First-principles data

With LDA, we obtain for CdMg4O6Zn (space group C2/m, #12) a formation energy from the elements of -2.59 eV atom⁻¹.

Calculations on As3In4Sb (space group P3m1, #156) with PBEsol yield an average volume per atom of 29.8 Å³/atom.

Calculations on K2CdPbO4 (space group P2/m) with PBEsol yield a reciprocal of the direction-averaged inverse hole effective mass of 1.331 m₀, an arithmetic mean of the Voigt and Reuss shear moduli of 39.90 GPa, a VRH Young's modulus of 102.9 GPa, a ν_VRH of 0.290 and a polycrystalline longitudinal sound velocity of 4.633 km s⁻¹.

With PET-OMat-S (machine-learned potential), we obtain for Co4Hf3V (space group Im-3m, #229) a formation energy from the elements of -0.27 eV atom⁻¹.

Calculations on GaInTe3 (space group Cmc2_1, #36) (+4.5% uniaxial deformation along [100]) with HSE06+D3(BJ) (remark: without LO-TO splitting) yield an ω_max(Γ) of 243 cm^-1.

With OFR2, we obtain for Ag2CdMg (space group Fm-3m, #225) a mean density of states in a window of roughly ±0.2 eV centred on E_F of 0.260 states/eV per atom and an average v_F of 13.72 10⁵ m/s.

With PBEsol, we obtain for YP5 (space group P21/m) (+1.6% uniaxial strain along [010]) a strain energy of 2.319 meV per atom and a tension-positive uniaxial stress of 2.383 GPa.

Calculations on silicon phosphide (space group P-3m1, #164) (+2% (0001) biaxial strain) with MGGAC yield a computed direct gap E_g,dir of 2.349 eV. As measured, unstrained SiP (Cmc21) has a band gap of 1.71 eV.

Calculations on Mg2P4SiSn (space group I-4, #82) with r2SCAN yield a volumetric mass density of 2.905 g/cc, a mean nearest-neighbor separation of 2.358 Å, a lattice parameter along the a axis of 5.792 Å, a c lattice constant of 10.88 Å, a mean bond length at the Si site for 4-fold coordination of 2.253 Å and a mean bond length at the Sn site for 4-fold coordination of 2.516 Å.

With mBJ, we obtain for MgZnTe2 (space group I-42d) a computed direct gap E_g,dir of 2.877 eV.

Calculations on C40 chromium disilicide (+4.5% uniaxial deformation along [11-20]) with PBEsol (remark: without LO-TO splitting) yield an ω_max(Γ) of 482 cm^-1. In the lab, unstrained CrSi2 (P6422) shows a highest zone-centre phonon of 456 cm⁻¹ (single crystal, 295 K, circularly polarised Raman).

With SG4, we obtain for half-Heusler GeNiZr (space group F-43m, #216) (+1.5% (001) biaxial strain) an average volume per atom of 16.8 Å³/atom.

With EAM (force field), we obtain for Cu8NiPt (space group P4/m, #83) an average volume per atom of 11.6 Å³/atom.

Calculations on Al2GaInP3Sb (space group Cm, #8) with LDA yield a reciprocal of the direction-averaged inverse hole effective mass of 0.199 m₀.

With r2SCAN+D3(BJ), we obtain for dehydroxylated pyrophyllite (Al2O11Si4) (space group P-1, #2) an average volume per atom of 12.8 Å³/atom. As measured, it has a volume of 13.02 Å³/atom (diffraction).

Calculations on MgO2V (space group C2/m, #12) (uniaxial ε_[100] = +2%, ε_⊥ = 0) with r2SCAN yield a frequency of the highest optical mode at Γ in the computed cell of 558.6 cm^-1, a maximum site-projected spin moment of 2.306 μB, a strain energy of 3.581 meV per atom and a tension-positive uniaxial stress of 5.851 GPa.